Crystal	Symmetry	Functional	Bulk modulus B$_{0}$ [GPa]	experiment
rhombohedral As$_{2}$Te$_{2}$Se	#166	r2SCAN+D4	33	-
GeNb2Mo4S12	Pnnm	r2SCAN meta-GGA	56	-
Li2HfN2	P-3m1	r2SCAN meta-GGA	146	-
spinel MgSc2Se4	Fd-3m	r2SCAN meta-GGA	63	-
rhombohedral LiZnSnSbO$_{6}$	#146	r2SCAN+rVV10	173	-
orthorhombic Sr$_{6}$Bi$_{3}$O	#36	r2SCAN+rVV10	27	-
tetragonal NaZr$_{2}$Nb$_{2}$Ge$_{2}$O	#129	r2SCAN meta-GGA	115	-
ZnBe3Se4	Amm2	r2SCAN+rVV10	77	-
cubic SrMnO$_{3}$	#221	r2SCAN meta-GGA	193	SrMnO3 (6-layer polytype, P63/mmc): bulk modulus = 143.7 GPa (powder, synchrotron XRD in diamond anvil cell)
hexagonal Hf$_{10}$C$_{6}$As$_{5}$	#194	r2SCAN meta-GGA	178	-
Mg15Ti16OsO48	R3	r2SCAN meta-GGA	180	-
monoclinic Cs$_{4}$Li$_{4}$Cu$_{2}$Ga$_{2}$Se$_{5}$S$_{3}$	#3	r2SCAN meta-GGA	26	-
monoclinic Ni$_{2}$Fe$_{3}$Te$_{4}$	#12	r2SCAN meta-GGA	59	-
tetragonal Zr$_{2}$Se	#129	r2SCAN+rVV10	98	-
AgCd3Pd(PO4)3	C2/c	r2SCAN+rVV10	99	-
tetragonal BaRh$_{8}$Ga$_{6}$Bi$_{2}$	#123	r2SCAN meta-GGA	103	-
tetragonal TaNi$_{5}$Te$_{2}$	#139	r2SCAN+D4	51	-
orthorhombic Zn$_{23}$In$_{2}$O$_{26}$	#38	r2SCAN meta-GGA	152	-
orthorhombic MnB$_{2}$	#62	r2SCAN meta-GGA	296	MnB2 (P6/mmm): bulk modulus = 169.9 GPa (powder, X-ray diffraction in a diamond anvil cell)
KMo2(PO4)3	P212121	r2SCAN+U	96	-
Hg2Nb2O7	Fd-3m	DFT (PBEsol)	159	-
monoclinic AgNpO$_{4}$	#14	r2SCAN meta-GGA	70	-
monoclinic ZnV$_{2}$O$_{6}$	#15	r2SCAN+U+rVV10	67	ZnV2O6 (monoclinic ambient phase, C2/m): bulk modulus = 129 GPa (300 K, high-pressure synchrotron powder XRD)
triclinic Na$_{3}$LiMo$_{6}$Se$_{8}$	#2	r2SCAN meta-GGA	48	-
tetragonal KLiAgAsS$_{4}$	#82	r2SCAN+rVV10	36	-
cubic IrInSb	#216	r2SCAN meta-GGA	127	-
rhombohedral Sc$_{4}$TaC$_{3}$SBr	#160	r2SCAN meta-GGA	134	-
tetragonal HgAl$_{2}$SiAs$_{4}$	#82	r2SCAN+rVV10	75	-
triclinic Be$_{2}$ZnP$_{6}$	#2	r2SCAN meta-GGA	86	-
monoclinic ScHf$_{6}$TaGe$_{16}$	#5	r2SCAN meta-GGA	120	-
YCo	R-3m	r2SCAN meta-GGA	59	-
tetragonal Mn$_{7}$Si$_{12}$	#98	r2SCAN meta-GGA	168	-